First-principles data

We ran EAM (force field) on Co8AgNiPt2 (space group P2/m, no. 10) (-2% axial strain in the [010] direction) and found that its atomic volume is 12.1 Å³/atom. When SnZnPb2Te4 (space group P4/mmm, no. 123) is calculated with PET-MAD-S 1.6 (machine-learned potential), the atomic volume is 31.9 Å³/atom. When Zn2IrMgO6 (space group R3, no. 146) (at 15 gigapascals) is calculated with r²SCAN, the atomic volume is 9.7 Å³/atom. We ran MACE-MPA-0 (machine-learned potential) on aluminum selenide (space group I41md, no. 109) and found that its atomic volume is 28.4 Å³/atom. Measurements on Al2Se3 (Cc) find a volume of 24.63 Å³/atom (diffraction). When CsUAuTe3 (space group Cmcm) is calculated with SevenNet-0 (machine-learned potential), the atomic volume is 37.9 Å³/atom. When MnBa3Sb2O6 (space group P-3m1, no. 164) (at 9 gigapascals) is calculated with PET-OMat-S (machine-learned potential), the atomic volume is 16.5 Å³/atom. When RuZr6S (space group P-1, no. 2) is calculated with r²SCAN, the atomic volume is 21.1 Å³/atom. We ran sX-LDA on Ga2Mg2S5 (space group P-3m1, no. 164) (+2% (0001) biaxial strain) and found that its atomic volume is 19.9 Å³/atom. When Sn2Ba4SO7 (space group C2/m, no. 12) is calculated with HSE, the atomic volume is 18.2 Å³/atom. When La5Sb3 (space group P63/mcm, no. 193) is calculated with GGA-PBEsol, the atomic volume is 31.6 Å³/atom. When Mg4Rb2Cs2Sb3As (space group I4mm, no. 107) is calculated with LDA, the atomic volume is 31.8 Å³/atom. When C4H12F4O2Se2Sn2 (space group P-1, no. 2) is calculated with vdW-DF3-opt1, the atomic volume is 11.5 Å³/atom. When CoLuF5 (space group C2/c, no. 15) is calculated with GGA-PBEsol, the atomic volume is 14.0 Å³/atom. When Ni6PtCoSi8 (space group Pm, no. 6) (-3% (001) biaxial strain) is calculated with PET-OMat-S (machine-learned potential), the atomic volume is 12.1 Å³/atom. When IrCo6Ge4 (space group P3m1, no. 156) is calculated with HSE12 (remark: doubtful: the cell isn't fully relaxed), the atomic volume is 13.5 Å³/atom. When SnAl2BaO6 (space group R-3, no. 148) is calculated with GGA-PBEsol, the atomic volume is 14.2 Å³/atom. We ran HSE on AlNaSiO4 (space group I-4, no. 82) (I-4 chemical order, 100% hetero-pairs) and found that its atomic volume is 13.5 Å³/atom. Measurements on AlNaSiO4 (P32) find a volume of 13.44 Å³/atom (300 K, diffraction). We ran r²SCAN on ordered Ta0.5Nb0.5W3 (space group P4/mmm, no. 123) (+2% (001) biaxial strain) and found that its atomic volume is 16.8 Å³/atom. When thortveitite-type scandium disilicate (at 2.5 gigapascals) is calculated with rigid-ion Morse (force field), the atomic volume is 11.5 Å³/atom. In the lab, Sc2Si2O7 (C2/m) at ambient pressure shows a volume of 11.47 Å³/atom (diffraction). When PdAgCuO4 (space group Imma) (+1% biaxial strain in the (001) plane) is calculated with MACE-MPA-0 (machine-learned potential), the atomic volume is 12.5 Å³/atom. When PtZrSi (space group P-62m, no. 189) is calculated with BLYP, the atomic volume is 17.5 Å³/atom. Experiment gives PtZrSi (Pnma) a volume of 16.17 Å³/atom (295 K, diffraction). We ran r²SCAN on CoVBaP2 (space group I-4m2, no. 119) (remark: doubtful) and found that its atomic volume is 19.4 Å³/atom. When InCa2 (space group I4/mmm, no. 139) is calculated with GGA-PBEsol, the atomic volume is 31.9 Å³/atom. Experiment gives InCa2 (Pnma) a volume of 32.53 Å³/atom (diffraction). When Ag2LaO4 (space group I41/a, no. 88) (+1.5% (001) biaxial strain) is calculated with r²SCAN, the atomic volume is 14.0 Å³/atom. When Ta3BC3 (space group Imm2) is calculated with BEEF-vdW, the atomic volume is 10.6 Å³/atom. When Al3ScC3 (space group P63/mmc, no. 194) is calculated with GGA-PBEsol, the atomic volume is 11.5 Å³/atom. As measured, it has a volume of 11.68 Å³/atom (diffraction). When A15 AlMo3 (space group Pm-3n, no. 223) (+1.5% (111) biaxial strain) is calculated with GGA-PBEsol, the atomic volume is 15.2 Å³/atom. We ran r²SCAN+rVV10 on Li2Ba7Pb2P12O40 (space group P-1) and found that its atomic volume is 14.1 Å³/atom. Experiment gives it a volume of 14.33 Å³/atom (296 K, diffraction). When SnNiRhLaSb (space group P4/nmm, no. 129) is calculated with GGA-PBEsol, the atomic volume is 20.1 Å³/atom. We ran r²SCAN+D4 on AlB2As3 (space group P63mc, no. 186) and found that its atomic volume is 16.4 Å³/atom. When Hg8SSe7 (space group P3m1) is calculated with SevenNet-0 (machine-learned potential), the atomic volume is 30.4 Å³/atom. We ran PET-OMat-S (machine-learned potential) on Ag2GeSiTe4 (space group Fmm2, no. 42) and found that its atomic volume is 31.9 Å³/atom.